First-principles data

| crystal | space group | case | theory | remark | result | observed |
|---|---|---|---|---|---|---|
| CsCuI3 | C2221 | - | MACE-MPA-0 (machine-learned potential) | - | atomic volume 42.3 Å³/atom | - |
| europium mercury selenide (EuHgSe2) | Pmc2_1 | - | PBE+U | - | ΔE_f -1.32 eV per atom | - |
| palladium cobalt silicide (PdCoSi2) | Pmc2_1 | - | DFT-r2SCAN | doubtful: it includes the strain energy of another functional's geometry | ΔE_f -0.48 eV per atom | - |
| K3TaO8 | I-42m | +0.75% biaxial strain in the (001) plane | WC | - | computed minimum direct band gap 3.321 eV | - |
| wurtzite SiGe | P63mc | - | GW (G₀W₀@PBEsol) | - | computed minimum direct band gap 0.947 eV | - |
| copper nickel oxide (CuNi3O4) | Fmmm | - | rev-vdW-DF2 | - | ΔE_f -0.68 eV per atom | - |
| CuO | P42/mmc | -2% uniaxial strain along [110] | DFT-r2SCAN | - | atomic volume 10.7 Å³/atom | unstrained CuO (C2/c): volume = 10.13 Å³/atom (diffraction) |
| MoS2 (molybdenum disulphide) | - | isolated sheet, uniaxial ΔL/L_0 = -1.6% along the in-plane direction orthogonal to a shortest lattice vector | SevenNet-l3i5 (machine-learned potential) | without LO-TO splitting | maximum zone-center phonon frequency (no LO-TO splitting) 470 1/cm | - |
| ScB3N4 | Imm2 | using the AlB3N4 cell parameters | DFT (LDA) | - | density of states within about 0.2 eV of the Fermi energy 0.197 states/eV per atom | - |
| indium aluminum arsenide (In2AlAs3) | Cc | - | DFT-PBEsol | - | minimum first-shell distance around As 2.459 angstrom; d_max from As to its first coordination shell 2.645 angstrom | - |
| cubic silicon nitride | - | - | DFT-PBEsol | - | lowest zone-centre optic mode frequency (negative when imaginary) 309.2 1/cm | - |
| BaAu2O4 | I41/a | - | DFT-PBE | - | electron effective mass 2.05 m_e | - |
| GeSi7 | Pm | - | DFT-r2SCAN | - | computed E_g 0.51 eV | - |
| Mo-Cr compound Mo5Cr2 | Fmmm | under biaxial strain of +2% in the (001) plane | MACE-MPA-0 (machine-learned potential) | - | E_strain 15.58 meV atom⁻¹; average of the two in-plane principal stresses (tension taken as positive) 8.165 GPa | - |
| CoRu3GeSi3 | Pm | - | DFT-r2SCAN | - | total magnetic moment per atom 0.10 μ_B/atom | - |
| zirconium ruthenium carbide (ZrRuC) | P-62m | under biaxial strain of +1.2% in the (11-20) plane | DFT-r2SCAN | - | computed E_g 0.00 eV | - |